Crystal	Symmetry	Case	measured	Theory	Remark	Result
corundum-type Ti2O3	R-3c, #167	-	a = 5.149, c = 13.642 Å (corundum, 298 K)	GGA-PBEsol	-	cell length a 5.041 Å; c 13.866 Å
pyrite-type RuO2	-	-	a = 4.859 Å (time-of-flight neutron powder diffraction)	optB88-vdW	-	cell length a 4.872 Å
gallium tin selenide (Ga4SnSe7)	Pc, #7	-	-	r²SCAN	-	cohesive energy 3.36 eV atom⁻¹
α-WB	I4_1/amd, #141	-	a = 3.115, c = 16.92 Å (α-MoB type, tetragonal)	vdW-DF2	-	cell length a 3.186 Å; c 17.268 Å
Gd(NO3)(OH)2	P2_1, #4	-	-	PBE0	-	heat of formation -1.5 eV atom⁻¹
delafossite PdCrO2	-	-	ordered moment = 2.2 μB (delafossite, single crystal, for Cr, 2 K, single-crystal neutron diffraction)	optB88-vdW	-	m_spin(Cr) 2.21 μB
KAg2SbS3	P-1, #2	with r2SCAN cell and atomic positions	-	CAM-B3LYP	-	calculated Eg (direct) 5.30 eV
thallium gallium telluride (TlGaTe2)	I4/mcm, #140	-	volume = 30.48 Å³/atom (diffraction)	LDA	-	V/N 28 A^3/atom
RbPb2Br5	I4/mcm	on the r2SCAN+rVV10 structure	optical gap = 3.51 eV (tetragonal layered, powder, optical absorption spectroscopy)	mBJ	-	calculated bandgap 3.8 eV
thallium mercury selenide (Tl2Hg3Se4)	C2/c, #15	-	-	r²SCAN	-	heat of formation -0.3 eV atom⁻¹
samarium scandium oxide (SmScO3)	Pnma, #62	-	-	r2SCAN+D4	-	K0 180 GPa
Sc-Ag compound ScAg2	I4/mmm, #139	-	-	r2SCAN+D4	-	heat of formation -0.3 eV atom⁻¹
Cu	Fm-3m, #225	-	bulk modulus = 142 GPa (0 K)	HSE06+D3	-	K0 160 GPa
yttrium chloride (YCl3)	C2/m, #12	-	volume = 31.05 Å³/atom (diffraction)	BLYP	it relaxed far from the starting structure	V/N 59 A^3/atom
trogtalite (CoSe2)	-	-	formation enthalpy = -92.5 kJ/mol, or -0.32 eV/atom (298.15 K, from cell measurements at 343 to 431 K, electrochemical cell)	AM05	-	heat of formation -0.3 eV atom⁻¹
perovskite KNiF3	Pm-3m	-	-	revTPSS	in its own antiferromagnetic order	magnetic moment per atom 0.0 μ_B/atom